Simulation summary

## MgMoN2 (P6_3/mmc), point defect Au_Mg, 1 out of 8
DD-r2SCANH results
remark: doubtful: the moment doesn't fit the electron count, so bands are partly filled on this k-mesh
calculated widest band gap in the vicinity of the Fermi level: 0.791 eV
calculated energy gap between occupied and unoccupied states: 0.000 eV
net magnetic moment of the simulation cell (spin only): 0.774 μB
largest atomic spin magnetic moment: 0.241 μB

## Rb2CdSnTe4 (I-42m), (100) surface, 4.4 Å film
DFT (PBEsol) results
valence band maximum below the vacuum level: 5.3 eV

## magnesium selenate (I-4), point defect N_O, 1 out of 16
HSE06 hybrid DFT results
unit-cell edge length a: 5.438 Å
c-axis length: 7.896 Å
average distance from the dopant site to its nearest neighbor: 1.729 Å
lattice volume change on a per-atom basis: 1.054 %

## KAu3Sn3(100) surface (Pmmn), t_film = 4.7 Å
HSE12s results
remark: doubtful: the gap is so narrow that the bands may be crossed or inverted
calculated band-gap energy: 0.1 eV

## Pt2AlIn2 (Cm)
r2SCAN meta-GGA results
volume: 19 A^3/atom

## Zr3Se2(100) surface (I4/mmm), t_film = 3.7 Å
DFT (PBEsol) results
DOS within ~0.2 eV of E_F: 1.735 states/eV per atom

## rhombohedral lanthanum aluminium oxide, point defect P_Al, x_P = 12.5%
WC results
remark: doubtful
calculated widest band gap in the vicinity of the Fermi level: 2.046 eV
measured: undoped LaAlO3 (R-3c): band gap 5.6 eV (single crystal, optical measurement)

## InGaAlN3 (Pmm2)
SG4 results
calculated band-gap energy: 1.1 eV

## Rh4Ni(001) surface (Immm), t_film = 19.7 Å
PET-OMat-S (machine-learned potential) results
γ_surf: 2.3 J/m^2

## MgNi6In5(100) surface (C2/m), t_film = 19.6 Å
DFT (PBEsol) results
DOS within ~0.2 eV of E_F: 0.549 states/eV per atom

## TmSeO3Cl (Pnma), (010) surface, 10.3 Å film
DFT (PBEsol) results
average nearest-neighbor distance ⟨d_NN⟩: 1.949 Å
vertical distance between the film's topmost and bottommost nuclei: 9.412 Å
minimum nearest-neighbour distance: 1.683 Å

## double perovskite Sr2CoOsO6 (I4/m)
HSE06 hybrid DFT results
largest atomic spin magnetic moment: 2.714 μB

## Pd2SnSe3 (P-3m1)
DFT (PBEsol) results
calculated band-gap energy: 0.0 eV

## hexagonal gadolinium oxysulphide(11-20) surface, t_film = 5.7 Å
r2SCAN meta-GGA results
magnetic moment per atom: 2.8 Bohr magnetons per atom

## Cs3HSe2O8 phase III, point defect K_Cs (9-fold site), 1 out of 6
DD-RSH-CAM results
remark: doubtful: the cells may differ in a second way, such as a distortion that only some of them made, so their differences needn't come from the stated change
calculated widest band gap in the vicinity of the Fermi level: 8.975 eV
calculated energy gap between occupied and unoccupied states: 8.975 eV

## V10Mn(001) surface (C2/m), t_film = 4.9 Å
r2SCAN+rVV10 results
remark: doubtful
work function φ: 3.9 eV